[PET-MAD-S 1.6+D3(BJ) (machine-learned potential)] RaSrSTe in R3m, No. 160 (remark: without LO-TO splitting): highest-frequency Γ mode without LO–TO splitting = 194 cm^-1
[PET-MAD-S 1.6+D3(BJ) (machine-learned potential)] CdAs2S4 in R-3m, No. 166 (remark: without LO-TO splitting): highest-frequency Γ mode without LO–TO splitting = 312 cm^-1
[PET-MAD-S 1.6 (machine-learned potential)] Ga2AlAsSe3 in Cm, No. 8 (remark: without LO-TO splitting): highest-frequency Γ mode without LO–TO splitting = 411 cm^-1
[HSE06] ZnZrPd2 in P6_3/mmc, No. 194 (remark: without LO-TO splitting): highest-frequency Γ mode without LO–TO splitting = 216 cm^-1
[MACE-MPA-0 (machine-learned potential)] KLiSn4Cl10 in I422, No. 97 (remark: without LO-TO splitting): highest-frequency Γ mode without LO–TO splitting = 252 cm^-1
[PBEsol] TiCu5 in F-43m, No. 216 (remark: without LO-TO splitting): highest-frequency Γ mode without LO–TO splitting = 402 cm^-1
[SevenNet-l3i5 (machine-learned potential)] Mn4Fe2PbGa in P-4m2, No. 115 (remark: not the ground state; doubtful: it relaxed to a cell whose proportions differ from the given one's by over 8%; without LO-TO splitting): highest-frequency Γ mode without LO–TO splitting = 267 cm^-1
[r2SCAN+D3(BJ)] C5H5BrClN in Pca21, at 1 GPa (remark: without LO-TO splitting): highest-frequency Γ mode without LO–TO splitting = 3241 cm^-1
[MACE-MPA-0+D3(BJ) (machine-learned potential)] C36H22Br3N10 in P-1, No. 2 (remark: without LO-TO splitting): highest-frequency Γ mode without LO–TO splitting = 3172 cm^-1
[PBEsol] V4WC4P in R-3m, No. 166 (remark: without LO-TO splitting): highest-frequency Γ mode without LO–TO splitting = 707 cm^-1
[r2SCAN] delafossite copper indium oxide (remark: without LO-TO splitting): highest-frequency Γ mode without LO–TO splitting = 669 cm^-1 [experiment: highest zone-centre phonon = 678 cm⁻¹ (3-layer polytype, powder, Raman)]
[PBEsol] Nb2PtNiCu2Al2 in P-4m2, No. 115 (remark: without LO-TO splitting): highest-frequency Γ mode without LO–TO splitting = 312 cm^-1
[PET-OMat-S (machine-learned potential)] TaMoW6 in Cmmm (remark: without LO-TO splitting): highest-frequency Γ mode without LO–TO splitting = 228 cm^-1
[PET-OMat-S (machine-learned potential)] Al7NSb6 in I-4m2, No. 119 (remark: without LO-TO splitting): highest-frequency Γ mode without LO–TO splitting = 371 cm^-1
[PET-OMat-S (machine-learned potential)] TiPdNiAl in P-6m2, No. 187 (remark: without LO-TO splitting): highest-frequency Γ mode without LO–TO splitting = 353 cm^-1
[PBEsol] CuAl2PSe2 in I-4m2 (remark: without LO-TO splitting): highest-frequency Γ mode without LO–TO splitting = 431 cm^-1
[MACE-MPA-0 (machine-learned potential)] Cs3FeO4 in I4/mmm (remark: without LO-TO splitting): highest-frequency Γ mode without LO–TO splitting = 555 cm^-1
[PET-OMat-S (machine-learned potential)] Ag2BiAlSe4 in C2/m, No. 12 (remark: without LO-TO splitting): highest-frequency Γ mode without LO–TO splitting = 254 cm^-1
[PBEsol] NaBaAgSnS4 in I-4, No. 82 (remark: without LO-TO splitting): highest-frequency Γ mode without LO–TO splitting = 341 cm^-1
[PBEsol] KB2SbO6 in R-3, No. 148 (remark: without LO-TO splitting): highest-frequency Γ mode without LO–TO splitting = 1223 cm^-1
[PBEsol] Ti4InN2S in P-6m2, No. 187 (remark: without LO-TO splitting): highest-frequency Γ mode without LO–TO splitting = 592 cm^-1
[rVV10] C6H15Cl3CuN2O in Pna21 (remark: without LO-TO splitting): highest-frequency Γ mode without LO–TO splitting = 3244 cm^-1
[PET-MAD-S 1.6 (machine-learned potential)] Ag3GeS4 in Pmn21 (remark: without LO-TO splitting): highest-frequency Γ mode without LO–TO splitting = 341 cm^-1
[SevenNet-0 (machine-learned potential)] Mg2HgBeTe4 in P3m1 (remark: without LO-TO splitting): highest-frequency Γ mode without LO–TO splitting = 425 cm^-1
[r2SCAN+D3(BJ)] C8H8Br4 in P2_1/c, No. 14, at 1.5 GPa (remark: without LO-TO splitting): highest-frequency Γ mode without LO–TO splitting = 3132 cm^-1
[PET-OMat-S (machine-learned potential)] Co2MnPd in P4/nmm, No. 129 (remark: without LO-TO splitting): highest-frequency Γ mode without LO–TO splitting = 273 cm^-1
[PET-OMAD-S (machine-learned potential)] Ta4Mo3W in P4/mmm, No. 123 (remark: without LO-TO splitting): highest-frequency Γ mode without LO–TO splitting = 227 cm^-1
[PET-OMat-S (machine-learned potential)] Co2Pt7 in P-31m, No. 162 (remark: without LO-TO splitting): highest-frequency Γ mode without LO–TO splitting = 202 cm^-1
[SevenNet-0+D3(BJ) (machine-learned potential)] Al3InP4S12Se4 in P1, No. 1 (remark: without LO-TO splitting): highest-frequency Γ mode without LO–TO splitting = 499 cm^-1
[PET-OMAD-S (machine-learned potential)] CdSn4Se5 in I4/m, No. 87 (remark: without LO-TO splitting): highest-frequency Γ mode without LO–TO splitting = 134 cm^-1
[SevenNet-0+D3(BJ) (machine-learned potential)] In3PAs2 in I-4m2 (remark: without LO-TO splitting): highest-frequency Γ mode without LO–TO splitting = 302 cm^-1
[PBEsol] Rh3Cu2 in R-3m, No. 166 (remark: without LO-TO splitting): highest-frequency Γ mode without LO–TO splitting = 262 cm^-1